First-principles data

Within r²SCAN, SnTe2 (Fd-3m) is found to have a lowest q = 0 optical phonon frequency ν_opt (minus sign if imaginary) of 26.61 cm^-1. Na3PAs2I2 (Fmm2) was studied in PET-OMAD-S (machine-learned potential) (remark: without LO-TO splitting), where its highest optical phonon frequency at Γ equals 627 cm^-1. Within r²SCAN, ordered InTe0.5S0.5 (#69) is found to have a longest Te bond length in the first coordination shell of 2.816 Å. TiWRuCu (P4mm) was studied in r²SCAN, where its density of states within about 0.2 eV of the Fermi energy equals 0.401 states/eV per atom and its average electron speed at the Fermi level equals 4.074 10⁵ m/s. ordered Sn0.5Si0.5SSe (#5) (+4.5% biaxial strain in the (001) plane) was studied in HSE06@PBE, where its calculated bandgap energy equals 2.6 eV. TaMoS3Se (P-3m1) (+1.2% uniaxial strain along [11-20]) was studied in PBE+D3(BJ), where its cell parameter a equals 3.259 Å, its c-axis length equals 24.31 Å, its mass density equals 6.663 g/cm³, its mean nearest-neighbour (NN) spacing equals 2.451 Å, its shortest S–X distance (X in the first shell) equals 2.420 Å and its longest S bond length in the first coordination shell equals 2.445 Å. Within GGA-PBE, AuHgPb8 (#21) (+3% biaxial strain in the (010) plane) is found to have a longest Hg bond length in the first coordination shell of 3.263 Å and a strain perpendicular to the (010) plane of -3.099 %. Within r²SCAN, LiLaTi2O6 (I-42m) (at 3 GPa) (remark: doubtful) is found to have a conduction-band effective mass of 0.77 m₀. Within SevenNet-l3i5+D3(BJ) (machine-learned potential), CeCuGeH (#164) (on the lattice of CeCuSnH) is found to have a Hill-averaged shear modulus G_H of 29.82 GPa, a Young's modulus (Voigt–Reuss–Hill average) of 75.37 GPa, an elastic tensor component C11 of 102.5 GPa, an elastic tensor component C12 of 30.52 GPa, an elastic tensor component C13 of 36.11 GPa and an elastic tensor component C33 of 72.92 GPa. Within SevenNet-l3i5+D3(BJ) (machine-learned potential), ordered Na0.5Li0.5S (#194) (+2.25% biaxial strain in the (0001) plane) is found to have a strain energy of 4.258 meV per atom and a mean in-plane stress (negative in compression) of 1.595 GPa. Within GGA-PBE, GaAlO3 (R3m) (on the lattice of InAlO3) is found to have a calculated minimum vertical band gap of 1.649 eV. In the lab, GaAlO3 (alloy, R-3c) shows a band gap of 6.45 eV (film, XPS energy-loss onset). Er6Ni7Al16 (#225) was studied in GGA-PBE, where its formation energy equals -0.6 eV atom⁻¹.